Compound; Space group; System; Method; Remark; Result; observed
SnSi3; Pm; -; GGA-PBEsol; without LO-TO splitting; top optical phonon 487 cm⁻¹; -
AsNbP; Cm, #8; ε_[010] = -2.25%, uniaxial; SevenNet-0 (machine-learned potential); -; volume 17.5 Å³ per atom; -
YAgO2; P-6m2; started as P-6m2; MACE-MPA-0 (machine-learned potential); -; energy of formation -2.08 eV per atom; -
Ru-Ir compound Ru3Ir; Imm2, #44; +1.6% biaxial strain parallel to (100), zero out-of-plane strain; GGA-PBEsol; -; computed band gap 0.00 eV; -
gallium telluride (GaTe); -; 2D slab, +1.5% uniaxial strain along the shortest lattice vector; PBE+D3; -; ionization potential 5.28 eV; -
europium manganese ruthenium germanide (Eu2Mn2RuGe5); Ibam, #72; -; PBE+U; -; "lattice constant a 10.05 Å; lattice constant b 12.56 Å; lattice constant c 6.005 Å"; -
yttrium scandium nitride (YScN2); C2/m, #12; +1.6% [100] uniaxial strain, lateral dimensions fixed; PW91; -; "energy relative to the unstrained cell 3.662 meV/atom; uniaxial stress, positive in tension 5.498 GPa"; -
diamond-cubic Ge; Fd-3m, #227; P = 2.5 GPa; Tersoff (force field); -; volume 21.9 Å³ per atom; Ge (Fd-3m) at ambient pressure: volume 22.64 Å³/atom (298 K, diffraction)
lead zirconium oxide (PbZrO3); Amm2, #38; +1.6% biaxial strain parallel to (001), zero out-of-plane strain; r2SCAN meta-GGA; -; mean electron mass 0.36 electron masses; -
Pb4Mg4S7Se; Cm; +1% biaxial strain in the (100) plane; GGA-PBEsol; -; volume 27.1 Å³ per atom; -
yttrium gallium nitride (Y2Ga5N7); R-3m, #166; -; DFT-LDA; -; computed smallest direct gap 1.042 eV; -
lead zirconium tin oxide (Pb2ZrSnO6); Fmm2, #42; -; r2SCAN meta-GGA; -; energy relative to the Pmm2 order -13.60 meV/atom; -